First-principles data

SevenNet-l3i5 (machine-learned potential) run on LaAg2 (Imma) finished: volume = 25 A^3/atom
rev-vdW-DF2 run on BiSb3Se3Te3 (R3m) finished: volume = 30 A^3/atom
DFT-r2SCAN run on SnBaO2S (P4/mmm), external pressure of 2 GPa finished: volume = 18 A^3/atom
DFT-PBEsol run on ferroelectric orthorhombic ZrO2 finished: volume = 11 A^3/atom; vs measured: volume 11.28 Å³/atom (diffraction)
PET-OMAD-S (machine-learned potential) run on Cd8SSeTe6 (Pmm2) finished: volume = 32 A^3/atom
DFT-r2SCAN run on CrTi2VC4 (C2/m), +1.6% biaxial strain in the (100) plane finished: volume = 10 A^3/atom
DFT (LDA) run on CuFeV4O12 (P-1), +1% uniaxial strain along [100] finished: volume = 12 A^3/atom
PBE+D3(BJ) run on Ga2TeSe (P3m1) finished: volume = 27 A^3/atom
DFT-PBEsol run on CoGe (P-3m1) finished: volume = 14 A^3/atom
PET-OMAD-S (machine-learned potential) run on InGaPSb (Pmm2), under biaxial strain of -2% in the (001) plane finished: volume = 26 A^3/atom
DFT-PBEsol run on Sn2In2Cu (C2/c), under biaxial strain of +1% in the (100) plane finished: volume = 23 A^3/atom
SevenNet-l3i5 (machine-learned potential) run on AlInP2 (R3m), uniaxial strain ε = +2.4% along [11-20] finished: volume = 24 A^3/atom